Computed values

* Hf2NbCN2 (#156): DFT-PBEsol length of lattice vector a 3.184 Å, c-axis lattice parameter 7.758 Å, crystallographic density Dx 11.94 g cm⁻³, avg. NN distance rNN 2.221 Å
* rocksalt NbC (#225): DFT-PBEsol length of lattice vector a 4.447 Å, crystallographic density Dx 7.926 g cm⁻³, avg. NN distance rNN 2.223 Å, average distance between Nb and its 6 nearest neighbours 2.223 Å [expt.: a = 4.47 Å (face centered cubic), density = 7.78 g/cm³ (B1 (rock salt))]
* ZnTe, +2% uniaxial strain along [111]: DFT-PBEsol length of lattice vector a 6.090 Å, crystallographic density Dx 5.676 g cm⁻³, avg. NN distance rNN 2.633 Å, shortest Te–X distance (X in the first shell) 2.633 Å, longest Te bond length in the first coordination shell 2.652 Å [expt.: unstrained ZnTe (sphalerite type, F-43m): density = 5.641 g/cm³ (298 K, X-ray diffraction); unstrained ZnTe (sphalerite, F-43m): a = 6.102 Å (298 K)]
* rutile-type IrO2, at 1.5 GPa: DFT-PBEsol length of lattice vector a 4.462 Å, c-axis lattice parameter 3.151 Å, crystallographic density Dx 11.87 g cm⁻³, avg. NN distance rNN 1.949 Å, shortest O–X distance (X in the first shell) 1.949 Å, longest O bond length in the first coordination shell 1.984 Å [expt.: IrO2 (P42/mnm) at ambient pressure: density = 11.7 g/cm³; IrO2 (rutile, P42/mnm) at ambient pressure: a = 4.49, c = 3.14 Å]
* InAl2PAs2 (#119), +1.5% biaxial strain in the (001) plane: DFT-PBEsol length of lattice vector a 4.122 Å, c-axis lattice parameter 16.91 Å, crystallographic density Dx 4.041 g cm⁻³, avg. NN distance rNN 2.468 Å, shortest Al–X distance (X in the first shell) 2.423 Å, longest Al bond length in the first coordination shell 2.466 Å
* RuB2-type OsB2, +1.2% biaxial strain in the (010) plane: DFT-PBEsol length of lattice vector a 2.897 Å, b 4.633 Å, c-axis lattice parameter 4.112 Å, crystallographic density Dx 12.75 g cm⁻³, avg. NN distance rNN 1.933 Å, shortest Os–X distance (X in the first shell) 2.182 Å [expt.: OsB2 (orthorhombic OsB2 type, Pmmn): a = 4.673, b = 2.87, c = 4.079 Å (single crystal, 100 K, Pmmn setting, single-crystal XRD, on the paper's own axes); unstrained OsB2 (orthorhombic, Pmmn): density = 12.83 g/cm³ (theoretical density)]
* rock-salt ScSe (Fm-3m): DFT-PBEsol length of lattice vector a 5.395 Å, crystallographic density Dx 5.243 g cm⁻³, avg. NN distance rNN 2.697 Å, shortest Se–X distance (X in the first shell) 2.697 Å, longest Se bond length in the first coordination shell 2.697 Å [expt.: a = 5.398 Å (NaCl type, 298 K)]
* B2 IrAl: DFT-PBEsol length of lattice vector a 2.989 Å, crystallographic density Dx 13.63 g cm⁻³, avg. NN distance rNN 2.589 Å, shortest Al–X distance (X in the first shell) 2.589 Å, longest Al bond length in the first coordination shell 2.589 Å [expt.: a = 2.988 Å (B2, Ir-rich, nominal 49 at.% Al, ingot alloy, XRD), density = 13.709 g/cm³ (X-ray)]
* Pt2Al3 (#164), -0.5% uniaxial strain along [0001]: DFT-PBEsol length of lattice vector a 4.209 Å, c-axis lattice parameter 5.161 Å, crystallographic density Dx 9.880 g cm⁻³, avg. NN distance rNN 2.508 Å, shortest Pt–X distance (X in the first shell) 2.491 Å, longest Pt bond length in the first coordination shell 2.962 Å [expt.: unstrained Pt2Al3 (Ni2Al3 type, P-3m1): a = 4.207, c = 5.173 Å (powder XRD with LaB6 standard); unstrained Pt2Al3 (phase not stated): density = 9.862 g/cm³ (phase stable below 1794 K, X-ray)]
* ScAlN2 (#115): DFT-PBEsol length of lattice vector a 3.254 Å, c-axis lattice parameter 4.649 Å, crystallographic density Dx 3.372 g cm⁻³, avg. NN distance rNN 1.967 Å
* rocksalt MgSe: DFT-PBEsol length of lattice vector a 5.447 Å, crystallographic density Dx 4.244 g cm⁻³, avg. NN distance rNN 2.724 Å, minimum distance from Mg to any other atom 2.724 Å [expt.: a = 5.45 Å (rock-salt, 298 K), density = 4.2 g/cm³ (rock salt)]
* half-Heusler LiZnAs: DFT-PBEsol length of lattice vector a 5.890 Å, crystallographic density Dx 4.786 g cm⁻³, avg. NN distance rNN 2.551 Å [expt.: a = 5.94 Å (C1), density = 4.58 g/cm³ (zincblende)]
* hcp Hf, -1% biaxial strain in the (0001) plane: DFT-PBEsol length of lattice vector a 3.128 Å, c-axis lattice parameter 5.032 Å, crystallographic density Dx 13.90 g cm⁻³, avg. NN distance rNN 3.097 Å, shortest Hf–X distance (X in the first shell) 3.097 Å, longest Hf bond length in the first coordination shell 3.128 Å [expt.: unstrained Hf (hcp (A3 type), P63/mmc): density = 13.3 g/cm³ (293 K, X-ray density); unstrained Hf (hexagonal, P63/mmc): a = 3.188, c = 5.042 Å (293 K)]
* MgZnSe2 (#156): DFT-PBEsol length of lattice vector a 4.085 Å, c-axis lattice parameter 6.712 Å, crystallographic density Dx 4.238 g cm⁻³, avg. NN distance rNN 2.475 Å
* rutile-type OsO2: DFT-PBEsol length of lattice vector a 4.454 Å, c-axis lattice parameter 3.181 Å, crystallographic density Dx 11.69 g cm⁻³, avg. NN distance rNN 1.945 Å, shortest Os–X distance (X in the first shell) 1.945 Å, longest Os bond length in the first coordination shell 1.995 Å [expt.: a = 4.51, c = 3.19 Å (tetragonal), density = 11.4 g/cm³ (tetragonal, 298 K)]
* AuAgIn (#216): DFT-r2SCAN length of lattice vector a 6.431 Å, crystallographic density Dx 10.48 g cm⁻³, avg. NN distance rNN 2.785 Å
* TiSiC2 (P-4m2), +2% biaxial strain in the (110) plane: DFT-PBEsol length of lattice vector a 3.161 Å, c-axis lattice parameter 4.698 Å, crystallographic density Dx 3.540 g cm⁻³, avg. NN distance rNN 1.942 Å, shortest Si–X distance (X in the first shell) 1.914 Å, longest Si bond length in the first coordination shell 1.914 Å
* antifluorite K2Te: DFT-PBEsol length of lattice vector a 8.100 Å, crystallographic density Dx 2.572 g cm⁻³, avg. NN distance rNN 3.507 Å, average distance between Te and its 8 nearest neighbours 3.507 Å [expt.: a = 8.168 Å (antifluorite), density = 2.51 g/cm³ (fluorite, X-ray)]
* Sc2AlN3 (#139), +1.5% uniaxial strain along [001]: DFT-PBEsol length of lattice vector a 3.083 Å, c-axis lattice parameter 13.15 Å, crystallographic density Dx 4.220 g cm⁻³, avg. NN distance rNN 2.121 Å, shortest Sc–X distance (X in the first shell) 2.138 Å, longest Sc bond length in the first coordination shell 2.335 Å
* rocksalt ScN: DFT-PBEsol length of lattice vector a 4.466 Å, crystallographic density Dx 4.397 g cm⁻³, avg. NN distance rNN 2.233 Å, shortest N–X distance (X in the first shell) 2.233 Å, longest N bond length in the first coordination shell 2.233 Å [expt.: a = 4.502 Å (rocksalt), density = 4.21 g/cm³ (cubic, theoretical (fully dense) density)]
* B2 AuZn (Pm-3m): DFT-PBEsol length of lattice vector a 3.130 Å, crystallographic density Dx 14.21 g cm⁻³, avg. NN distance rNN 2.710 Å [expt.: a = 3.152 Å (CsCl type (B2))]
* RhNiAl2 (#123): DFT-PBEsol length of lattice vector a 2.931 Å, c-axis lattice parameter 5.813 Å, crystallographic density Dx 7.169 g cm⁻³, avg. NN distance rNN 2.514 Å
* alpha-CsCl: DFT-PBEsol length of lattice vector a 4.071 Å, crystallographic density Dx 4.144 g cm⁻³, avg. NN distance rNN 3.525 Å, average distance between Cl and its 8 nearest neighbours 3.526 Å [expt.: a = 4.121 Å (CsCl type, 298 K, X-ray diffraction), density = 3.99 g/cm³ (cubic)]
* NiAsSe (P213): DFT-PBEsol length of lattice vector a 5.781 Å, crystallographic density Dx 7.310 g cm⁻³, avg. NN distance rNN 2.393 Å [expt.: a = 5.847 Å (diffraction); NiAsSe (jolliffeite, Pa-3): density = 7.1 g/cm³ (calculated from X-ray cell)]
* α-Ti, at 15 GPa: DFT-PBEsol length of lattice vector a 2.793 Å, c-axis lattice parameter 4.431 Å, crystallographic density Dx 5.309 g cm⁻³, avg. NN distance rNN 2.740 Å, shortest Ti–X distance (X in the first shell) 2.740 Å, longest Ti bond length in the first coordination shell 2.793 Å [expt.: Ti (α, hcp, P63/mmc) at ambient pressure: a = 2.95, c = 4.683 Å, density = 4.506 g/cm³ (293 K)]
* AlB2-type YB2 (P6/mmm), at 3 GPa: DFT-PBEsol length of lattice vector a 3.256 Å, c-axis lattice parameter 3.800 Å, crystallographic density Dx 5.260 g cm⁻³, avg. NN distance rNN 2.144 Å, shortest B–X distance (X in the first shell) 1.880 Å, longest B bond length in the first coordination shell 1.880 Å [expt.: YB2 (AlB2 type, P6/mmm) at ambient pressure: a = 3.3 Å, density = 5.05 g/cm³ (calculated from lattice parameters)]
* Ba (Im-3m), at 1.5 GPa: DFT-PBEsol length of lattice vector a 4.673 Å, crystallographic density Dx 4.468 g cm⁻³, avg. NN distance rNN 4.047 Å, shortest Ba–X distance (X in the first shell) 4.047 Å, longest Ba bond length in the first coordination shell 4.047 Å, relative volume variation -12.08 % [expt.: Ba (Im-3m) at ambient pressure: density = 3.65 g/cm³ (293 K); Ba (bcc, Im-3m) at ambient pressure: a = 5.019 Å (293 K)]
* CuAu-type InGaP2: DFT-PBEsol length of lattice vector a 3.986 Å, c-axis lattice parameter 5.685 Å, crystallographic density Dx 4.532 g cm⁻³, avg. NN distance rNN 2.415 Å, shortest Ga–X distance (X in the first shell) 2.380 Å, longest Ga bond length in the first coordination shell 2.380 Å
* ScGaN2 (R-3m): DFT-PBEsol length of lattice vector a 3.105 Å, c-axis lattice parameter 14.75 Å, crystallographic density Dx 5.771 g cm⁻³, avg. NN distance rNN 2.162 Å, shortest N–X distance (X in the first shell) 2.149 Å, longest N bond length in the first coordination shell 2.199 Å
* rock-salt RbCl (Fm-3m), at 2 GPa: DFT-PBEsol length of lattice vector a 6.338 Å, crystallographic density Dx 3.155 g cm⁻³, avg. NN distance rNN 3.169 Å, shortest Rb–X distance (X in the first shell) 3.169 Å, longest Rb bond length in the first coordination shell 3.169 Å, relative volume variation -9.053 % [expt.: RbCl (NaCl type, Fm-3m) at ambient pressure: a = 6.592 Å (powder, 299 K, X-ray diffraction); RbCl (cubic, Fm-3m) at ambient pressure: density = 2800 kg/m³ (298 K)]
* alpha-Ta2C, +3% uniaxial strain along [0001]: DFT-PBEsol length of lattice vector a 3.076 Å, c-axis lattice parameter 5.068 Å, crystallographic density Dx 14.95 g cm⁻³, avg. NN distance rNN 2.185 Å, shortest Ta–X distance (X in the first shell) 2.185 Å, longest Ta bond length in the first coordination shell 2.185 Å [expt.: unstrained Ta2C (P-3m1): a = 3.106, c = 4.946 Å (293 K, diffraction), density = 15.1 g/cm³ (298 K)]
* D019 Mg3Cd: DFT-r2SCAN length of lattice vector a 6.246 Å, c-axis lattice parameter 5.037 Å, crystallographic density Dx 3.616 g cm⁻³, avg. NN distance rNN 3.089 Å, average distance between Cd and its 12 nearest neighbours 3.106 Å [expt.: a = 6.28, c = 5.08 Å (DO19)]